Simulation summary

At the PET-MAD-S 1.6 (machine-learned potential) level, PbGe₂Te₃ (space group No. 164) shows a bulk modulus B of 44 GPa.
According to GGA-PBEsol, ErZnPb (space group F-43m) (+3% biaxial strain in the (001) plane, other dimensions held) (remark: not the ground state) has an average DOS within approximately ±0.2 eV of the Fermi level of 2.432 states/eV per atom, an average Fermi velocity of 0.833 10⁵ m/s, a spin polarization ratio near the Fermi energy of -87.88 %, a largest on-site spin moment of 2.343 μB, a strain energy of 13.84 meV per atom and an average in-plane stress (tensile positive) of 2.940 GPa.
According to GGA-PBEsol, HfTaCN (space group P4/mmm) has a formation energy per atom of -1.28 eV atom⁻¹.
According to DFT-LDA, KSrCO₃F (space group No. 187) has a calculated bandgap of 3.87 eV. In experiments on it, the optical gap is 6.36 eV (single crystal, UV transmission cut-off wavelength).
According to PBE+D3(BJ), WMo2ReS8 (space group P3m1) (+1% biaxial strain in the (0001) plane) has a perpendicular strain ε⊥ along the (0001) normal of -0.462 %.
At the PBE+U level, Mg₂Gd₂Al (space group No. 43) shows a largest on-site spin moment of 7.140 μB.
According to SevenNet-l3i5 (machine-learned potential), MoPtTe₄ (space group No. 10) (remark: doubtful: it includes the strain energy of another functional's geometry) has a formation energy per atom of -0.25 eV atom⁻¹.
According to r²SCAN, Ca4MnFe8O17 (space group C2) has a net magnetization of 0.49 μB per atom.